First-principles data

(110) NbSn surface (P213, No. 198)
functional: r2SCAN meta-GGA
surface energy: 1.38 J/m2

clinosafflorite (cobalt diarsenide)
functional: r2SCAN+rVV10
volume: 15.2 Å³/atom
measured: volume 15.42 Å³/atom (diffraction)

beta-zirconium molybdate
functional: r2SCAN+rVV10
net magnetic moment: 0.00 μB/atom

(001) Li4Ta3TeO12 surface (P1, No. 1)
functional: r2SCAN meta-GGA
surface energy: 0.61 J/m2

Sr2ZnGe2O7 melilite
functional: Boltzmann equation in the hybrid HSE06
mean width of the phonons, as a share of their frequency, in HSE06 at 300 K: 11.6 %

cadmium oxalate (P21/c, No. 14)
functional: HSE06 with spin-orbit coupling
density-of-states mass of the n side's electrons: 6.20 mₑ
calculated excess of its least direct gap over that gap: 0.08 eV

Sc2HgN (Cmcm)
functional: r2SCAN meta-GGA
density: 7.75 g/cm³
energy above competing phases: 50 meV/atom
cohesive energy: 4.61 eV/atom
states at Fermi level: 0.48 per eV per atom

Cu2CdSiTe2Se2 (Fmm2)
functional: r2SCAN meta-GGA
electronic permittivity by r2SCAN: 9.75

YMoN2 (P-1, No. 2)
functional: r2SCAN meta-GGA
volume: 11.9 Å³/atom

yttrium borate (Cmcm, No. 63)
functional: r2SCAN meta-GGA
density: 4.50 g/cm³
energy above competing phases: -82 meV/atom
cohesive energy: 7.14 eV/atom

YSc2Zn (Pnma)
functional: r2SCAN meta-GGA
density: 4.22 g/cm³
energy above competing phases: 64 meV/atom
cohesive energy: 3.57 eV/atom
states at Fermi level: 0.74 per eV per atom

Co7Ni2 (P-31m, No. 162)
functional: r2SCAN meta-GGA
volume: 10.7 Å³/atom

BaCuInF7 (P21/c), temperature: 300
functional: Boltzmann equation in PET-OMat, on a structure that the potential relaxed and DFT didn't
mean width of the phonons, as a share of their frequency, at 300 K by the Boltzmann equation in a learned potential: 10.28 %

AgCd2GaTe4 (I-42m)
functional: G0W0 from r2SCAN (with r2SCAN's spin-orbit coupling added)
calculated least direct gap by G0W0 with spin-orbit coupling: 1.43 eV
calculated excess of the least direct gap over the band gap by G0W0 with spin-orbit coupling: 0.00 eV

Ti2ZnN (Cmcm, No. 63)
functional: the RPA on formation and cohesion (on r2SCAN's orbitals)
cohesive energy by the RPA: 4.82 eV per atom

Sc4ZrN5 (I4/m, No. 87)
functional: isotropic Eliashberg theory in r2SCAN
superconducting temperature by isotropic Eliashberg theory in r2SCAN: 0.0 K